Computed values

PET-OMat-S (machine-learned potential) gives Ga4AlAsP4 [Imm2] a Debye temperature ΘD from the average sound velocity of 410.8 K. DFT-LDA predicts that GeSi5 [P-3m1] (+1% uniaxial strain along [0001]) (remark: doubtful: the gap is so narrow that the bands may be inverted) has an orientationally averaged effective hole mass (harmonic average) of 0.179 m0. r2SCAN meta-GGA gives SbInF₆ [R3̄, no. 148] (-2.25% (0001) biaxial strain, out-of-plane dimension fixed) an avg. NN distance rNN of 2.099 Å, a minimum distance from F to its nearest neighbors of 2.087 Å and a longest center-to-vertex distance in the F coordination polyhedron of 2.187 Å. DFT (PBEsol) gives cobalt metagermanate [R32, no. 155] a V/N of 10 Å³/atom. Experimentally, CoGeO3 (C2/c) has a volume of 11.11 Å³/atom (diffraction). DFT (PBEsol) predicts that YGaCl₆ [R3̄, no. 148] (fixed BiGaCl₆ cell) has a second-order elastic constant C33 of 57.02 GPa, a second-order elastic constant C44 of 27.02 GPa, a Poisson's ratio (Hill) of 0.171, a speed of sound (longitudinal, polycrystalline) of 3.798 km/s, an isotropic aggregate VS of 2.393 km/s and a Debye temperature ΘD from the average sound velocity of 269.9 K. PET-OMat-S (machine-learned potential) predicts that ordered NaZnGe₀.₅Sn₀.₅ [P6̄m2, no. 187] has a lowest Γ-point phonon frequency excluding acoustic modes (imaginary reported as negative) of -41.72 cm-1. HSE06 hybrid DFT gives Hf₂NiSi₂ [C2/m, no. 12] a V/N of 16 Å³/atom. mBEEF predicts that TiTa₄Fe₅ [P4/mmm, no. 123] (under biaxial strain of -1.2% in the (001) plane) (remark: doubtful) has a net magnetic moment μ of 0.4 μ_B/atom. r2SCAN meta-GGA predicts that LuMn₂Sn₂ [I4/mmm, no. 139] (fixed LuMn₂Ge₂ cell) has a density of states within about 0.2 eV of the Fermi energy of 0.744 states/eV per atom, a DOS spin polarization near EF of -11.58 % and a maximum site-projected spin moment of 3.186 Bohr magnetons. HSE06 hybrid DFT gives aluminum monotelluride [Fm3̄m, no. 225] (fixed InTe cell) a density of states within about 0.2 eV of the Fermi energy of 0.481 states/eV per atom and an average band velocity magnitude at EF of 9.285 10⁵ m/s. r2SCAN meta-GGA predicts that Al6P4SbAs [C222] has a bulk modulus K of 81 GPa. DFT (PBEsol) predicts that LiGa₃ [Cmmm, no. 65] has a calculated bandgap energy of 0.0 eV.